evGW0@r2SCAN predicts that triclinic ordered GaAlTe₂.₅Se₀.₅ (space group P1) has a theoretical energy band gap of 1.82 eV.

PBEsol predicts that the (11-20) surface of GaAlPAs (space group P3m1) (7.8 Å film) has a theoretical energy band gap of 1.49 eV.

r2SCAN+SOC predicts that the tetragonal SeTe₂Y₃(110) surface (space group I4/mmm) (d_slab = 8.9 Å) has a theoretical energy band gap of 0.00 eV.

r2SCAN0 gives monoclinic In₂Te₅ (space group C2/m) a theoretical energy band gap of 1.94 eV.

WC predicts that the tetragonal In₂TaTi₃(110) surface (space group P4/mmm) (d_slab = 4.6 Å) has a theoretical energy band gap of 0.00 eV.

HSE06 gives monoclinic CuTe₃TiTl (space group P2₁/m) a theoretical energy band gap of 0.55 eV.

r2SCAN+D3(BJ) predicts that the orthorhombic AsSr(100) surface (space group Immm) (d_slab = 13.7 Å) has a theoretical energy band gap of 0.24 eV.

HSE03 predicts that RuRh2Pt (space group I-4m2) has a theoretical energy band gap of 0.00 eV.

PBEsol gives the trigonal IrRu(101̄0) surface (space group P3̄m1) (d_slab = 7.0 Å) a theoretical energy band gap of 0.00 eV.

sX-LDA gives the tetragonal Ba₂OP₂Sr₂(100) surface (space group I4/mmm) (d_slab = 4.8 Å) a theoretical energy band gap of 0.83 eV.

HISS predicts that InGa2AsSb2 (space group Imm2) has a theoretical energy band gap of 0.93 eV.

HSE06 gives the monoclinic C₅OTi₆(010) surface (space group C2/m) (d_slab = 4.5 Å) a theoretical energy band gap of 0.00 eV.

HSE06 predicts that the monoclinic C₂OSc₈(110) surface (space group C2/m) (d_slab = 5.6 Å) has a theoretical energy band gap of 0.00 eV.

HSE06 predicts that the tetragonal AlI₄Na(100) surface (space group I4̄) (d_slab = 17.8 Å) has a theoretical energy band gap of 4.83 eV.

vdW-DF gives the tetragonal LaRhScSi₂(100) surface (space group I4̄m2) (d_slab = 6.2 Å) a theoretical energy band gap of 0.00 eV.

r2SCAN gives the orthorhombic La₃NiPt₂Sn₂Zn(010) surface (space group Amm2) (d_slab = 6.5 Å) a theoretical energy band gap of 0.00 eV.

HSE06 predicts that the orthorhombic Pd₂Se₃(010) surface (space group Pbcn) (d_slab = 9.8 Å) has a theoretical energy band gap of 0.00 eV.

HSEsol gives the monoclinic Fe₂Nb₂O₇(010) surface (space group C2/m) (d_slab = 12.1 Å) a theoretical energy band gap of 2.32 eV.

HSE06+D3(BJ) predicts that monoclinic ordered In₀.₇₅Ga₀.₂₅Se₀.₇₅S₀.₂₅ (space group Cm) has a theoretical energy band gap of 1.12 eV.

PBEsol gives the rhombohedral F₆RhSr(112̄0) surface (space group R3̄m) (d_slab = 7.2 Å) a theoretical energy band gap of 0.00 eV.

r2SCAN predicts that a (100)-oriented film of C₂CoSc (~12 Å thick) has a theoretical energy band gap of 0.00 eV.

PBEsol gives the orthorhombic CaPtSi(010) surface (space group Pnma) (d_slab = 4.3 Å) a theoretical energy band gap of 0.00 eV.

HSE06 gives the (110) surface of chalcopyrite AgInSe2 (space group I-42d) (8.6 Å film) a theoretical energy band gap of 1.99 eV. Experiment gives bulk AgInSe2 (I-42d) a band gap of 1.22 eV (single crystal, 295 K, optical absorption edge).

HSE06 predicts that RuAg2O2F4 (space group C2/m) has a theoretical energy band gap of 1.92 eV.

BEEF-vdW gives the (101) surface of VSn2 (space group I4/mcm) (10.3 Å film) a theoretical energy band gap of 0.00 eV.

r2SCAN gives the monoclinic Ba₃O₆W(010) surface (space group C2/m) (d_slab = 9.1 Å) a theoretical energy band gap of 2.46 eV.

HISS gives the cubic F₆FeY(110) surface (space group Fm3̄m) (d_slab = 8.7 Å) a theoretical energy band gap of 2.31 eV.

HSE06 predicts that the tetragonal PdRh₂Ti₃(110) surface (space group P4/mmm) (d_slab = 8.2 Å) has a theoretical energy band gap of 0.00 eV.

HSE06 predicts that the monoclinic ordered Sn₀.₅Ge₀.₂₅Si₀.₂₅(010) surface (space group Pm) (H-capped slab of thickness 10.6 Å) has a theoretical energy band gap of 1.50 eV.

MGGAC predicts that monoclinic ordered In₀.₅Al₀.₅Se (space group C2/m) has a theoretical energy band gap of 0.00 eV.

HSEsol gives the orthorhombic GaSe₂Y₃(010) surface (space group Immm) (d_slab = 5.7 Å) a theoretical energy band gap of 0.00 eV.

r2SCAN+SOC gives the (10-10) surface of Sc6Sn2Si (space group P-62m) (19.9 Å film) a theoretical energy band gap of 0.00 eV.